First-principles data

Calculations on tetragonal HfRuCoP2 [#119] with PET-OMat-S (machine-learned potential) yield a volume per atom of 13.6 Å3/atom.
Calculations on ZrPtSi [Pnma] with r2SCAN yield a volume per atom of 16.4 Å3/atom. Experimentally, it has a volume of 16.17 Å³/atom (295 K, diffraction).
With SevenNet-l3i5 (machine-learned potential), we obtain for Na2PbGeBr6 [R3] (at 3 GPa) a volume per atom of 29.0 Å3/atom.
With PBEsol, we obtain for tetragonal Nb7Au [#123] a volume per atom of 17.4 Å3/atom.
Calculations on monoclinic Ta2O5 [#12] (under 3 GPa) with PBEsol yield a volume per atom of 13.2 Å3/atom. As measured, Ta2O5 (Pmmm) at ambient pressure has a volume of 12.73 Å³/atom (diffraction).
Calculations on tetragonal Ni3Ga2In [#123] with PET-OMat-S (machine-learned potential) yield a volume per atom of 13.5 Å3/atom.
Calculations on monoclinic In3GaP3As [#6] (under 2 GPa) with LDA yield a volume per atom of 23.5 Å3/atom.
Calculations on ZrMoS4 [Pm] with LDA yield a volume per atom of 18.2 Å3/atom.